DFT results

crystal  space group  case  functional  remark  result  experiment
tetragonal CrNi₃Tl₂Se₄  P4̄m2  +0.5% uniaxial strain along [001]  SevenNet-0 (machine-learned potential)  doubtful: it relaxed to a cell whose proportions differ from the given one's by over 8%  volume 21 Å³ per atom  -
hexagonal Sc₂BiAlO₆  P6̄m2  -  hybrid DFT (HSE06)  -  calculated direct gap E_g,dir 3.217 eV  -
rhombohedral InGa₃AlP₅  R3m  -  DFT (r2SCAN)  without LO-TO splitting  ω_max(Γ) 459 cm-1  -
rhombohedral Sr₂HgGa₂O₆  R3̄m  on the lattice of Ba2HgGa2O6  HSE06@PBE  -  calculated E_gap 2.1 eV  -
wurtzite CdSe  -  -  DFT (PBEsol)  -  G_VRH 15.16 GPa; VRH-averaged elastic modulus E 41.51 GPa; elastic modulus C11 74.14 GPa; elastic modulus C12 45.24 GPa; elastic modulus C13 38.26 GPa  shear modulus = 15.3 GPa, Young's modulus = 41 GPa (polycrystal, 298 K), C11 = 74.1 GPa, C12 = 45.2 GPa (hexagonal, single crystal, constant electric field), C13 = 39.3 GPa (hexagonal, point group 6mm, single crystal)
SrLaMn3O7  P21  -  PBE+U  -  length of lattice vector a 5.643 angstrom; b 8.213 angstrom; cell parameter along the c axis 7.577 angstrom; cell angle beta (conventional cell) 92.50 deg  -
Sn₂SSe  -  2D sheet, on the lattice of Ge2SSe  DFT-LDA  -  CBM depth below vacuum 3.3 eV  -
tetragonal ZrTiCu₂  P4mm  +0.5% biaxial strain in the (001) plane  DFT (PBEsol)  -  ε_zz (z normal to the (001) plane) -0.815 %  -